Task: estimate the PET-OMat-S (machine-learned potential) result for MnP-type PtGe (space group Pnma).
Answer: volume 16.8 Å³/atom
Experimentally, PtGe (Pnma) has a volume of 16.08 Å³/atom (diffraction).

Task: estimate the revPBE result for Zr3Si3N8 (space group R-3m, #166).
Answer: volume 11.2 Å³/atom

Task: estimate the DFT-PBEsol result for AlBN2 (space group Pmn21, #31).
Answer: volume 8.0 Å³/atom

Task: estimate the DFT-PBEsol result for SnSi5 (space group Pm, #6).
Answer: volume 22.1 Å³/atom

Task: estimate the SevenNet-l3i5 (machine-learned potential) result for SrBaLiNaH6 (space group I-4m2, #119).
Answer: volume 13.3 Å³/atom

Task: estimate the PBE+D3(BJ) result for Cd4S3O (space group P-43m, #215).
Answer: volume 22.8 Å³/atom

Task: estimate the DFT-PBE result for B2NAs (space group C2/m, #12).
Answer: volume 11.4 Å³/atom

Task: estimate the GFN1-xTB (tight binding) result for AlGa5P3As3 (space group Pm, #6).
Answer: volume 22.9 Å³/atom